With LAK, we obtain for SnC2N2S2 [P-1] a reciprocal of the direction-averaged inverse hole effective mass of 0.777 m_0. With mTASK, we obtain for GdOH [R-3m] a total magnetic moment per atom of 2.33 Bohr magnetons per atom. Calculations on Cd4Sn2STe5 [P3m1] with MACE-MPA-0 (machine-learned potential) (remark: without LO-TO splitting) yield a highest phonon wavenumber at q = 0 (without LO–TO splitting) of 163 cm⁻¹. With MACE-MPA-0 (machine-learned potential), we obtain for Zn8SeTe7 [Fmm2] an incompressibility of 46 GPa. With BEEF-vdW, we obtain for Mo5Ru [P4/mmm] an average DOS within approximately ±0.2 eV of the Fermi level of 1.044 states/eV per atom. Calculations on Sc2Se2Te [Immm] with DFT (LDA) yield an incompressibility of 49 GPa. Calculations on CO2 [Pbcn] (-2.25% (100) biaxial strain) with rVV10 yield an atomic volume of 13.8 Å³/atom. In the lab, unstrained CO2 (Pa-3) shows a volume of 14.82 Å³/atom (150 K, diffraction). With MS1, we obtain for TiNiCu2 [F-43m] an atomic volume of 12.2 Å³/atom. With PET-OMat-S (machine-learned potential), we obtain for Sb2AsTe [R-3m] a C44 of 38.47 GPa, a VRH Poisson's ratio of 0.386, a polycrystalline longitudinal sound velocity of 3.626 km s⁻¹, a transverse elastic wave velocity in the polycrystal of 1.563 km s⁻¹ and a Debye temperature from elastic wave velocities of 172.7 K. Calculations on Mn2IrCo2PdGa2 [P-4m2] with SevenNet-l3i5 (machine-learned potential) yield an atomic volume of 13.3 Å³/atom. With HSEsol, we obtain for Pb2BiSbTe5 [P1] a calculated smallest direct gap of 0.995 eV. Calculations on V5IrSi2 [P-4m2] with DFT-PBEsol yield a ΔEf of -0.64 eV per atom. Calculations on MnCoZn2 [I4/mmm] with PET-OMat-S (machine-learned potential) yield an incompressibility of 120 GPa. Calculations on Cr2Pd3Ir3 [Fmmm] with DFT-PBEsol yield a polycrystalline longitudinal sound velocity of 5.546 km s⁻¹, a transverse elastic wave velocity in the polycrystal of 3.119 km s⁻¹ and a Debye temperature from elastic wave velocities of 431.8 K. Calculations on Cr2Co3 [I4/mmm] with DFT-PBEsol yield an atomic volume of 10.3 Å³/atom. With DFT (LDA), we obtain for Ba2Ca2As2O [I4/mmm] an electron effective mass m* of 0.16 m_0.